Simulation summary

Task: estimate the HSE06 hybrid DFT result for tetragonal CuSb$_2$U (P4/nmm).
Answer: atomic volume 22.8 Å³/atom

Task: estimate the r2SCAN meta-GGA result for Cu2Al3 (P-3m1).
Answer: atomic volume 14.5 Å³/atom

Task: estimate the r2SCAN meta-GGA result for beta-Y2Si2O7 (C2/m).
Answer: atomic volume 13.0 Å³/atom
Experimentally, it has a volume of 12.91 Å³/atom (100 K, diffraction).

Task: estimate the DFT (PBEsol) result for orthorhombic Mn$_5$Ni (Amm2) (uniaxial [010] strain of +3%).
Answer: atomic volume 10.5 Å³/atom

Task: estimate the r²SCAN+rVV10 result for HfSn2S5Se (Cm) (at 1 GPa).
Answer: atomic volume 22.8 Å³/atom

Task: estimate the r²SCAN+rVV10 result for orthorhombic MoNi$_2$Ru$_3$ (Amm2).
Answer: atomic volume 12.8 Å³/atom

Task: estimate the r²SCAN+D4 result for triclinic C$_8$H$_8$N$_{18}$O$_8$ (P$\bar{1}$) (under biaxial strain of +1% in the (001) plane).
Answer: atomic volume 10.2 Å³/atom
Experiment gives unstrained C8H8N18O8 (P-1) a volume of 10.31 Å³/atom (85 K, diffraction).

Q: What does CHGNet 0.3.0 (machine-learned potential) give for orthorhombic Cu$_2$GdO$_8$Y$_3$ (Amm2) (uniaxial [010] strain of +1%)?
A: The atomic volume is 12.8 Å³/atom.